{"compound": "SnSe2", "system": "sheet", "method": "revPBE", "lowest q = 0 optical phonon frequency ν_opt (minus sign if imaginary) [cm-1]": 103.6}
{"compound": "Al2PAs", "space_group": "R3m", "system": "8 GPa", "method": "DFT (LDA)", "average electron effective mass [m_e]": 0.30}
{"compound": "MgZnSSe", "space_group": "P3m1", "method": "GLLB-SC", "average electron effective mass [m_e]": 0.18}
{"compound": "RuCoRh", "space_group": "P3m1", "method": "PW91", "magnetization M [μB per atom]": 0.45}
{"compound": "Mg2H2SnO5", "space_group": "Imm2", "method": "TPSS", "remark": "doubtful: it includes the strain energy of another functional's geometry", "E_f [eV per atom]": -1.80}
{"compound": "Al4P3Sb", "space_group": "R3m", "method": "DFT-PBEsol", "cell volume per atom [Å³/atom]": 22.4}
{"compound": "rhombohedral chromium(III) chloride", "observed": "ordered moment 2.86 μB (single crystal, for Cr, 5.5 K, single-crystal neutron diffraction)", "method": "DFT-r2SCAN", "highest spin magnetic moment among all atomic sites [Bohr magnetons]": 2.697}
{"compound": "γ-triphosphorus pentanitride", "system": "-2.4% equibiaxial strain in (001)", "observed": "P3N5 (amorphous): optical gap 5.1 eV (film, approximate value)", "method": "revTPSS", "calculated bandgap energy [eV]": 2.70}
{"compound": "Cs4HgCdTe2", "space_group": "R-3m", "system": "+2% biaxial strain in the (0001) plane", "method": "DFT-PBE", "remark": "doubtful", "direction-averaged hole mass mh (harmonic mean) [m_e]": 0.890}
{"compound": "CsTaS3", "space_group": "P63mc", "system": "+2% equibiaxial strain in (0001)", "method": "DFT-r2SCAN", "unit-cell edge length a [Å]": 7.565, "cell length c [Å]": 6.029, "density [g cm⁻³]": 4.557, "average nearest-neighbor distance ⟨dNN⟩ [Å]": 2.609, "distance from cesium to the closest atom in its first coordination shell [Å]": 3.789, "maximum first-shell Cs–neighbour separation r_max [Å]": 3.859}
{"compound": "NbW2Mo2", "space_group": "Fmmm", "method": "DFT-PBEsol", "cell volume per atom [Å³/atom]": 15.9}
{"compound": "PdAu", "space_group": "R-3m", "system": "+2.4% equibiaxial strain in (0001)", "method": "DFT-r2SCAN", "cell volume per atom [Å³/atom]": 16.6}
{"compound": "SnGeSSe", "space_group": "P21/m", "method": "rev-vdW-DF2", "cell volume per atom [Å³/atom]": 24.1}
{"compound": "Sn4Se5S3", "space_group": "Cm", "system": "+2% equibiaxial strain in (010)", "method": "DFT-r2SCAN", "cell volume per atom [Å³/atom]": 26.7}
{"compound": "AlGa3N2Sb2", "space_group": "Cm", "system": "4.5 GPa", "method": "DFT-PBEsol", "cell volume per atom [Å³/atom]": 16.5}
{"compound": "MoSSe", "space_group": "P3m1", "system": "+0.5% equibiaxial strain in (0001)", "observed": "MoSSe (P3m1): optical gap 1.68 eV (film, 1 layer, photoluminescence)", "method": "HSE06@PBE", "calculated bandgap energy [eV]": 0.80}
{"compound": "thiogallate-type cadmium aluminum selenide", "system": "+0.8% equibiaxial strain in (001)", "method": "SevenNet-0 (machine-learned potential)", "strain-induced change in total energy [meV/atom]": 0.398, "⟨σ∥⟩ (tension positive) [GPa]": 0.286}
{"compound": "3R-silver nickelate", "observed": "AgNiO2 (2H hexagonal, charge-ordered sqrt3 x sqrt3 cell, P6322): ordered moment 1.522 μB (for Ni, 4 K, neutron powder diffraction)", "method": "DFT-PBE", "N(E) within ~0.2 eV of EF [states/eV per atom]": 0.486, "avg. Fermi velocity vF [10⁵ m/s]": 2.328, "near-EF spin polarization [%]": 86.05, "highest spin magnetic moment among all atomic sites [Bohr magnetons]": 0.782}
{"compound": "TiGa3N4", "space_group": "Pm-3m", "method": "GFN1-xTB (tight binding)", "longitudinal sound speed in the polycrystalline material [km s⁻¹]": 5.798, "polycrystalline shear wave velocity [km s⁻¹]": 3.412, "elastic-constant Debye temperature TD [K]": 523.4}
{"compound": "Ti2N2O", "space_group": "Cmc21", "system": "-1.5% uniaxial strain parallel to [100]", "method": "vdW-DF-cx", "calculated bandgap energy [eV]": 2.09}
{"compound": "YScGa2N4", "space_group": "Cm", "system": "at 9 GPa", "method": "PET-OMAD-S (machine-learned potential)", "cell volume per atom [Å³/atom]": 10.8}
{"compound": "yttrium palladium bismuthide (YPdBi)", "space_group": "F-43m", "system": "at the lattice parameters of YNiBi", "method": "DFT-PBEsol", "VRH shear modulus G [GPa]": 56.50, "VRH Young's modulus [GPa]": 149.9, "elastic stiffness c11 [GPa]": 220.1, "elastic stiffness c12 [GPa]": 106.4, "elastic stiffness c44 [GPa]": 56.28}
{"compound": "InGa2As3", "space_group": "Imm2", "system": "at 1.5 GPa", "method": "DFT (LDA)", "cell volume per atom [Å³/atom]": 23.7}
{"compound": "In5P4Sb", "space_group": "R3m", "method": "DFT-PBEsol", "cell volume per atom [Å³/atom]": 27.1}
{"compound": "Mg2Mn3AlS8", "space_group": "R-3m", "system": "at the lattice parameters of Mg2Mn3AlSe8", "method": "revPBE", "N(E) within ~0.4 eV of EF [states/eV per atom]": 0.374, "near-EF spin polarization [%]": 98.39, "highest spin magnetic moment among all atomic sites [Bohr magnetons]": 3.787}
{"compound": "GeSiO4", "space_group": "F-43m", "system": "1.5 GPa", "method": "DFT-PBEsol", "density [g cm⁻³]": 2.448}
{"compound": "Cd5SnS2Se4", "space_group": "P3m1", "method": "r2SCAN+D3(BJ)", "remark": "doubtful", "direction-averaged hole mass mh (harmonic mean) [m_e]": 1.701}
{"compound": "lonsdaleite germanium", "system": "(10-10)-plane biaxial strain: +3.6%, cell clamped out of plane", "method": "Tersoff (force field)", "strain-induced change in total energy [meV/atom]": 31.95, "⟨σ∥⟩ (tension positive) [GPa]": 5.814}
{"compound": "germanium monoxide (GeO)", "system": "two-dimensional crystal", "method": "DFT-PBE", "VBM depth below vacuum [eV]": 5.60}
{"compound": "beta-cobalt", "observed": "saturation moment per atom 1.7 μB (close-packed cubic)", "method": "DFT-PBE", "magnetization M [μB per atom]": 1.67}
{"compound": "NiAuSn6Bi2", "space_group": "P2", "method": "DFT (LDA)", "E_f [eV per atom]": -0.06}
{"compound": "CuSbPCl", "space_group": "P3m1", "method": "DFT (LDA)", "lowest q = 0 optical phonon frequency ν_opt (minus sign if imaginary) [cm-1]": 45.25}